First-principles data

At the PBEsol level, RuCuBC (Amm2) shows a volume of 9.0 Å³/atom.
At the r2SCAN+D3(BJ)-ATM level, rock-salt ZnO (Fm-3m) (+1% biaxial strain in the (001) plane) shows a volume of 9.7 Å³/atom. Measurements on unstrained ZnO (P63mc) find a volume of 11.80 Å³/atom (diffraction).
According to SevenNet-l3i5 (machine-learned potential), Mg3Zn4S3Se4 (Imm2) (-3% biaxial strain in the (001) plane) has a volume of 22.9 Å³/atom.
According to vdW-DF, Nb2Mo2CAs3 (P3m1) has a volume of 16.1 Å³/atom.
According to PBEsol, K2CdHgBr6 (P4/mmm) (at 4.5 GPa) has a volume of 29.2 Å³/atom.
At the PBEsol level, MgCd4Te5 (I-4m2) shows a volume of 34.0 Å³/atom.
According to EAM (force field), W2Ag (P-3m1) has a volume of 17.0 Å³/atom.
According to rev-vdW-DF2, GeBiSbTe4 (R3m) (-0.5% biaxial strain in the (0001) plane) has a volume of 31.7 Å³/atom.
According to PBE, Ta6HfSiC4 (P-6m2) has a volume of 13.7 Å³/atom.
According to PBEsol, rutile vanadium dioxide (P4_2/mnm) has a volume of 9.6 Å³/atom. When it is measured, the volume is 9.77 Å³/atom (diffraction).
At the PBEsol level, TaNbN2 (P-6) shows a volume of 11.2 Å³/atom.
According to PET-OMat-S (machine-learned potential), Cd2ZnS2Se (Imm2) has a volume of 25.2 Å³/atom.
According to PBEsol, AuIn2Sn2Sb (R3m) (+2.4% biaxial strain in the (0001) plane) has a volume of 27.4 Å³/atom.
At the SevenNet-0 (machine-learned potential) level, Si2GeSn (P3m1) (+2% biaxial strain in the (0001) plane) shows a volume of 25.1 Å³/atom.
At the LDA level, ZrAg5Sn2 (Pmm2) (+1% biaxial strain in the (100) plane) shows a volume of 18.6 Å³/atom.
According to PET-OMAD-S (machine-learned potential), Sn5C4Ge (R3m) (remark: doubtful: it relaxed to a cell whose proportions differ from the given one's by over 8%) has a volume of 17.9 Å³/atom.